Calculated properties

crystal; symmetry; system; functional; remark; result; measured
Ba2FePtO6; #225; -; MS2; -; computed band gap 0.00 eV; -
Mg2Y2MnS6; #12; same cell size and shape as Mg2Sc2MnS6; DFT-HSE06; -; largest spin moment on one atom 4.471 μB; -
Cu4HF3; #221; -; evGW0@PBEsol; -; computed band gap 0.52 eV; -
Cr3Al4In4; Cm; -; DFT-r2SCAN; not the ground state; "density of states within about 0.4 eV of the Fermi level 0.510 states/eV per atom; spin polarisation near the Fermi level 0.63 %; largest spin moment on one atom 3.610 μB"; -
Ca4ZnCu5In2; Amm2; on the lattice of Ca4ZnCu5Al2; HISS; -; computed band gap 0.00 eV; -
TaMo7; #71; -; DFT-r2SCAN; -; density of states within about 0.2 eV of the Fermi level 0.503 states/eV per atom; -
fluorite CaF2; -; under biaxial strain of +3% in the (110) plane, other dimensions fixed; DFT-HSE06; -; "computed smallest direct gap 9.184 eV; hole mass (harmonic mean over directions) 2.048 m_e; mean in-plane stress, positive in tension 4.935 GPa"; unstrained CaF2 (Fm-3m): smallest direct gap 12.1 eV (far-UV reflectance)
CsHBr2; #140; -; WC; doubtful; hole mass (harmonic mean over directions) 1.105 m_e; -
In7Te; #225; uniaxial strain ε = -0.8% along [111]; DFT-r2SCAN; doubtful: the k-mesh, or the interpolation on it, may be too coarse; "lattice constant a 9.605 Å; density 6.981 g/cm³; longest distance from Te to its first shell of neighbours 3.407 Å; mean transverse strain 0.213 %"; -
TiW2CrN4; #156; P3m1-type order, 9% pairs of dissimilar atoms; PBEsol+DMFT; -; "largest lasting moment of a d shell in the paramagnet 1.149 μB; largest instantaneous moment of a d shell 2.231 μB; mass enhancement of the quasiparticles 1.725"; -
γ-TaNO; -; [100]–[010] shear strain: +2.25%; M06-HF; doubtful: the k-points may have missed a band edge, or a crossing of bands; computed band gap 8.94 eV; unstrained TaNO (C2/m): optical gap 2.15 eV (roughly, at an unstated temperature)
YTiZrIr2; #119; -; DFT-HSE06; -; formation energy -0.88 eV per atom; -